Simulation summary

Calculations on a (010)-oriented Mo4TaW2 surface (Cm) (4.7 Å slab) with r²SCAN yield a calculated E_gap of 0.00 eV.
Calculations on CoRh5 (P-3m1) with PBEsol+DMFT yield a calculated E_gap of 0.00 eV.
Calculations on a nanosheet of ClSSc (Pmmn) (N = 2 layers) with HSE06+D3 yield a calculated E_gap of 3.19 eV.
Calculations on a (010)-oriented Ga2SSeTe surface (Cm) (9.7 Å slab) with LDA yield a calculated E_gap of 1.56 eV.
With AM05, we obtain for a (11-20)-oriented CuPt3 surface (R-3m) (8.2 Å slab) a calculated E_gap of 0.00 eV.
Calculations on a (010)-oriented Al2Ru3Ti surface (Cmmm) (6.3 Å slab) with HSE06 yield a calculated E_gap of 0.00 eV.
Calculations on LaNa2S2SbTe2 (P2/m) with HSE06 yield a calculated E_gap of 1.65 eV.
With r2SCAN+D4+SOC, we obtain for AgAuK2Te2 (P-6m2) (remark: doubtful: so small a gap may close between the k-points) a calculated E_gap of 0.10 eV.
With LDA+U, we obtain for CuF8Mg2 (C2/m) a calculated E_gap of 0.00 eV.
With PBEsol, we obtain for Pb2ClF5 (I4mm) a calculated E_gap of 1.74 eV.
With HSE06+D3, we obtain for a nanosheet of CuAlTe2 (copper aluminum ditelluride) (Pm) (N = 2 layers) (remark: doubtful) a calculated E_gap of 1.69 eV. In the lab, bulk CuAlTe2 (chalcopyrite, I-42d) shows a band gap of 2.06 eV (300 K).
Calculations on BrMgSbSe2 (C2/m) with HISS+SOC yield a calculated E_gap of 2.42 eV.
With r²SCAN, we obtain for the (110) surface of Ti4TaRu5 (P4/mmm) (6.5 Å film) a calculated E_gap of 0.00 eV.
Calculations on a (101)-oriented Au2CuSc3 surface (P4/mmm) (6.3 Å slab) with HSE06 yield a calculated E_gap of 0.00 eV.
With HISS, we obtain for a (001) thin film of CrW (thickness ~12 Å, Mo replacing the outermost W atoms) a calculated E_gap of 0.00 eV.
Calculations on a (110)-oriented Co2CuPt2 surface (Imm2) (8.5 Å slab) with HISS yield a calculated E_gap of 0.00 eV.
With LDA, we obtain for a nanosheet of S2Sb6Se2Te5 (C2/m) (1-layer-thick film) a calculated E_gap of 0.57 eV.
With HSE06, we obtain for a (10-10)-oriented GeHfTi surface (P-62m) (6.1 Å slab) a calculated E_gap of 0.00 eV.
With PBEsol, we obtain for the (11-20) surface of Rh2Co5Ni (R3m) (5.1 Å film) a calculated E_gap of 0.00 eV.
Calculations on TiTaIn2 (P4/mmm) with OFR2 yield a calculated E_gap of 0.00 eV.
With HISS, we obtain for a (100)-oriented CGe4Sn surface (I-4m2) (5.7-Å-thick slab passivated with hydrogen) a calculated E_gap of 0.67 eV.
With HSE06, we obtain for Ni2RhTe6 (P-31m) a calculated E_gap of 0.00 eV.
With HSE06, we obtain for TiO2-II (Pbcn) a calculated E_gap of 4.24 eV. Experimentally, TiO2 (Pbcn) has an optical gap of 3.18 eV (nanostructure, roughly, taken as an indirect gap, at an unstated temperature, by EELS and diffuse reflectance, on a nanocrystalline powder).
Calculations on Al3CoRh2 (P4/mmm) with HSE06 yield a calculated E_gap of 0.00 eV.
Calculations on the (0001) surface of In2Se (P63/mmc) (5.6 Å film) with PBEsol yield a calculated E_gap of 0.91 eV.
Calculations on a (100)-oriented MgO6Zn5 surface (C2/m) (19.1 Å slab) with HSE06 yield a calculated E_gap of 2.72 eV.
With r²SCAN, we obtain for a (11-20)-oriented CaGeZn surface (P63/mmc) (8.5 Å slab) a calculated E_gap of 0.36 eV.
Calculations on FeMo3Ta2 (R-3m) with MS1 yield a calculated E_gap of 0.00 eV.
With HSE06, we obtain for a (110) thin film of Cs2H6NaSc (thickness ~9 Å, F replacing the outermost H atoms) a calculated E_gap of 4.18 eV.
Calculations on Ba3Ga2 (C2/c) with HSE06 yield a calculated E_gap of 0.00 eV.
With r2SCAN+rVV10, we obtain for a sheet of TaWSe4 (Pmma) (2 layers) a calculated E_gap of 0.00 eV.
With PBEsol, we obtain for a (110) thin film of MgMnPtRh (thickness ~9 Å, Cd replacing the outermost Mg atoms) a calculated E_gap of 0.00 eV.